KCoO2 (No. 129) / r²SCAN+U / V/N: 14 Å3/atom; vs experiment: volume = 14.36 Å³/atom (diffraction)
Hf2Nb4Ge6Sb5Te (No. 99) / r2SCAN / formation energy per atom: -0.4 eV/atom
Cu6GaGe (P-6m2) / r2SCAN / net magnetic moment μ: 0.0 μB per atom
HgSc2HfS6 (No. 12) / G0W0@r²SCAN / calculated smallest vertical QP gap minus fundamental QP gap (G₀W₀ without e–h interaction): 0.00 eV
Ca3SiO (R-3m), interstitial H / r²SCAN, against HSE06's band edges / E_C − E_D: 0.73 eV / defect acceptor level above the valence band edge: 0.48 eV / energy separation between the deepest defect level and the nearest band edge: 0.48 eV / ΔE_form(H_i, q = +1) at the VBM: 0.53 eV
BaCu2O2 (I41/amd) / HSE06 / V/N: 17 Å3/atom; vs experiment: volume = 16.48 Å³/atom (diffraction)
Li3B2N2 (Immm), (301) surface / r²SCAN+rVV10 / surface energy γ: 0.7 J m⁻²
Ag7ZnGa7TcTe4S12 (No. 1) / r2SCAN / ρ: 5.07 g cm⁻³ / energy above the lowest-energy combination of other phases: 113 meV per atom / cohesive energy: 3.36 eV/atom
Cu2BeSiSeS3 (Pc), carriers: holes / HSE06 with spin-orbit coupling where it matters, averaged at 300 K, over all directions / avg. m_h* at the HSE06 level: 0.82 mₑ
HfTiN (No. 31), neutral missing nitrogen atom (VN) / r2SCAN / change in net spin moment caused by a single vacancy: 0.00 μ_B
NaSr2Zr5Zn14 (No. 160), temperature: 450, phases: crystal / r²SCAN+rVV10 / mean atomic volume of the crystalline phase from first-principles MD at 450 K: 20.63 Å3/atom
rutile TiO2 (P42/mnm) / DD-r²SCANH / calculated electronic band gap: 3.5 eV; vs experiment: band gap = 3.05 eV (rutile)
La12RuIr6 (R-3) / r2SCAN / formation energy per atom: -0.7 eV/atom
NiZnAs(010) (No. 62), nonmagnetic calculation / r2SCAN / electron work function: 4.5 eV
YHf2WRe5(001) (No. 20) / r2SCAN / surface energy γ: 2.9 J m⁻²
FeCoSi2 (No. 4) / r2SCAN / incompressibility: 230 GPa
double perovskite La2MgSnO6 / r2SCAN / formation energy per atom: -3.1 eV/atom
Ra5Hg3Sb (No. 65), nonmagnetic calculation / r²SCAN+D4 / V/N: 42 Å3/atom
CsYS2 (No. 166), gap: HSE06, wavelength: 589, thickness: 500 / r²SCAN+rVV10 with independent particles and HSE06's gap, at 589 nm / n at 589 nm (for ħω < direct E_g): 2.25 / refractive-index anisotropy Δn at 589 nm (when below the direct energy gap): 0.059
Cd2TaN3 (No. 36) / r2SCAN / ρ: 8.06 g cm⁻³ / energy above the lowest-energy combination of other phases: 129 meV per atom / cohesive energy: 4.52 eV/atom
NaNi2Al2Ge2SbO12 (C2) / r²SCAN+U / formation energy per atom: -2.1 eV/atom
chalcopyrite MgSiP2 (I-42d) / r2SCAN / incompressibility: 79 GPa
tetragonal TlS (No. 140) / r²SCAN+rVV10 / ρ: 7.61 g cm⁻³ / energy above the lowest-energy combination of other phases: -1 meV per atom / cohesive energy: 3.04 eV/atom; vs experiment: density = 7.61 g/cm³ (tetragonal)
RbTi4N5 (No. 166) / r2SCAN / incompressibility: 196 GPa